First-principles data

Q: What does HSE06 hybrid DFT give for BaAuCd$_{3}$ in I4mm, no. 107?
A: The formation energy is -0.40 eV per atom.

Q: What does N12 give for Mg$_{4}$PdAg in P4/mmm, no. 123?
A: The calculated band gap is 0.00 eV.

Task: estimate the BEEF-vdW result for IrCuAl$_{2}$ in Cmme, no. 67.
Answer: density of states within about 0.2 eV of the Fermi level 0.083 states/eV per atom

Task: estimate the r2SCAN meta-GGA result for ordered Zr$_{0.5}$Hf$_{0.5}$N in R$\bar{3}$m, no. 166 (on the lattice of YHfN2).
Answer: density of states within about 0.2 eV of the Fermi level 0.336 states/eV per atom, mean Fermi velocity 7.461 10⁵ m/s, Drude plasma energy (mean over directions) 6.830 eV, Drude plasma energy (in the basal plane) 7.235 eV, resistivity times mean free path, ρλ (mean over directions) 9.193 10⁻¹⁶ Ω m² and resistivity times mean free path, ρλ (in the basal plane) 8.456 10⁻¹⁶ Ω m²

Task: estimate the r2SCAN meta-GGA result for TiAuZnAl in F$\bar{4}$3m, no. 216.
Answer: calculated band gap 0.00 eV

Q: What does r2SCAN meta-GGA give for Ag$_{2}$LiRhH$_{6}$ in Fm$\bar{3}$m, no. 225?
A: The static dielectric constant is 27.2.

Q: What does HSE06 hybrid DFT give for Ag$_{2}$CdPbS$_{2}$Se$_{2}$ in Fmm2, no. 42?
A: The volume is 27.2 Å³ per atom.

Q: What does WC give for ditungsten boride (W$_{2}$B) in I4/mcm, no. 140?
A: The density of states within about 0.2 eV of the Fermi level is 0.580 states/eV per atom.

Task: estimate the HSE12s result for hexagonal InFeO$_{3}$ (at 12 GPa) (remark: not the ground state).
Answer: volume 11.1 Å³ per atom
Measurements on InFeO3 (P63/mmc) at ambient pressure find a volume of 11.67 Å³/atom (296 K, diffraction).

Task: estimate the PBEsol+SOC result for Heusler TiCo$_{2}$Sn in Fm$\bar{3}$m, no. 225.
Answer: density of states within about 0.2 eV of the Fermi level 0.391 states/eV per atom, largest spin moment on one atom 1.029 μB and largest orbital moment on one atom, in size 0.039 μB
Measurements on it find an ordered moment of 1.03 μB (for Co, Moment per Co).

Q: What does DFT-LDA give for PtNi$_{2}$Pb in I$\bar{4}$m2, no. 119 (on the lattice of PtNi2Ga)?
A: The magnetic moment is 0.00 μB per atom.

Task: estimate the DFT (PBEsol) result for PdNiGe$_{2}$ in Pmc2$_{1}$, no. 26 (on the lattice of CoNiGe2).
Answer: density of states within about 0.2 eV of the Fermi level 0.268 states/eV per atom

Task: estimate the DFT-LDA result for Pb$_{2}$SiC$_{3}$ in P3m1, no. 156.
Answer: volume 15.0 Å³ per atom

Task: estimate the DFT-LDA result for AgInSeS in Pm.
Answer: density of states within about 0.4 eV of the Fermi level 0.097 states/eV per atom

Q: What does DFT (PBEsol) give for MoRh$_{2}$Al in P4/mmm, no. 123?
A: The elastic Debye temperature is 523.9 K.

Task: estimate the AM05 result for Rb$_{2}$H$_{2}$S in C2/c, no. 15.
Answer: electron effective mass 0.62 electron masses